Compound  Symmetry  Case  Method  Remark  Result  experimental value
Rb3YF6  Ia-3  -  r²SCAN+rVV10  -  volume 22.0 Å³/atom  Rb3YF6 (I4/mmm): volume 20.16 Å³/atom (diffraction)
W₂AlO₆  P4₂/mnm  (111) surface plane  r²SCAN  -  surface energy 1.73 J/m2  -
Ni₅YSi₂  Immm  -  r²SCAN  -  volume 13.1 Å³/atom  -
Ga₆Ag₅O₁₂  I4̄  -  r²SCAN  the magnetic order is undecided  magnetic moment 0.04 μB/atom  -
VBO₄  P4̄3n  -  r²SCAN+U  -  density 1.99 g/cm³; energy above competing phases 33 meV/atom  -
GaGe2As  Pmn21  -  r²SCAN  -  shear modulus 50 GPa; Young's modulus 122 GPa  -
MoSiO5  P2/c  -  r²SCAN+U+rVV10  -  density 4.09 g/cm³; energy above competing phases 64 meV/atom  -
CoFeHf  Imma  (121) surface plane  r²SCAN  -  surface energy 2.48 J/m2  -
LaNi4  R-3m  -  GGA-PBEsol  -  mean surface energy of the equilibrium shape 1.10 J/m²; share of the equilibrium shape on its main form of face 56 %; flatness of the equilibrium shape 2.54; elongation of the equilibrium shape 1; formation energy of a 5 nm particle -0.104 eV per atom  -
PdNi₅Ta₂  P4/mmm  -  GGA-PBEsol  -  bulk modulus 243 GPa  -
Cu3Au-type Ir₃Zr  -  -  r²SCAN  -  shear modulus 166 GPa; Young's modulus 417 GPa  -
Al₃Pa  Pm3̄m  -  r²SCAN  -  spin polarisation of the current, negative for the minority spin 0.00 %; lowest plasma frequency of any direction 5.94 eV; highest plasma frequency of any direction 5.94 eV; resistivity times mean free path 7.4 10⁻¹⁶ Ω m²; resistivity times mean free path, along the best axis 7.4 10⁻¹⁶ Ω m²; resistivity times mean free path, along the worst axis 7.4 10⁻¹⁶ Ω m²  -
Cd3ZnNb4O14  C2  (10-1) surface  GGA-PBEsol  may be polar  surface energy 0.94 J/m2  -
MoAg₂O₄  Cmcm  -  HSE  -  theoretical band gap 3.39 eV  MoAg2O4 (Fd-3m): optical gap 3.38 eV (the highest of five samples, the lowest being 3.30 eV, at an unstated temperature, by diffuse reflectance, on a powder)
Tl₂Sc₉B₁₆  P6̄m2  -  r²SCAN  -  volume 11.6 Å³/atom  -
Nb24O25  Pm-3m  -  r²SCAN  -  shear modulus 140 GPa; Young's modulus 355 GPa  -